{"compound": "InAlO₃", "space_group": "R32, rhombohedral", "system": "under uniaxial strain of +2.25% in the [1-100] direction, other dimensions fixed", "method": "HSE06@PBE", "theoretical energy gap [eV]": 3.93}
{"compound": "Y₅Ni₂Bi", "space_group": "I4/mcm, tetragonal", "system": "(001) in-plane biaxial strain of -1.2%", "method": "GGA-PBEsol", "theoretical energy gap [eV]": 0.00}
{"compound": "CsMgI3", "space_group": "P63/mmc", "system": "on the lattice of CsMnI3", "method": "r²SCAN+rVV10", "conduction-band effective mass [m0]": 0.56}
{"compound": "CsB2C6", "space_group": "Amm2", "system": "-0.8% uniaxial strain along [010]", "method": "GGA-PBE", "uniaxial stress (+ tensile, − compressive) [GPa]": -1.788}
{"compound": "GdMoC₂", "space_group": "Pnma, orthorhombic", "method": "PBE+U", "ΔEf [eV per atom]": -0.19}
{"compound": "ZrVC2", "space_group": "R-3m", "method": "PET-OMAD-S (machine-learned potential)", "remark": "without LO-TO splitting", "highest optical phonon frequency at Γ [1/cm]": 698}
{"compound": "NaCl-type AgCl", "system": "(110) in-plane biaxial strain of -3%", "method": "GGA-PBEsol", "volumetric mass density [g/cc]": 5.971, "average nearest-neighbor distance [Å]": 2.641, "minimum first-shell coordination distance d_min of Ag [Å]": 2.641, "maximum first-shell bond length around silver [Å]": 2.751, "strain perpendicular to the (110) plane [%]": 4.958, "experimental value": "unstrained AgCl (Fm-3m): density = 5.56 g/cm³ (single crystal, 293 K)"}
{"compound": "ilmenite NaNbO₃", "method": "PET-MAD-S 1.6 (machine-learned potential)", "atomic volume [Å3/atom]": 12.8, "experimental value": "volume = 12.83 Å³/atom (diffraction)"}
{"compound": "cubic MoC", "method": "PW91+SOC", "DOS near EF (about ±0.2 eV) [states/eV per atom]": 0.626, "average Fermi velocity [10⁵ m/s]": 5.988}
{"compound": "WMoSi₄", "space_group": "P2, monoclinic", "method": "HSEsol", "remark": "doubtful: the step to a band edge, which was taken from another method's bands, may not hold here", "theoretical energy gap [eV]": 0.35}
{"compound": "Cs₄RhAgC₄", "space_group": "P-3m1, trigonal", "method": "GGA-PBEsol", "ΔEf [eV per atom]": 0.23}
{"compound": "Ta₂O₅", "space_group": "Pmm2, orthorhombic", "system": "+0.5% uniaxial deformation along [001]", "method": "r²SCAN", "hole conductivity effective mass (directional harmonic mean) [m0]": 1.819, "E_strain [meV per atom]": 0.292, "uniaxial stress (+ tensile, − compressive) [GPa]": 1.646}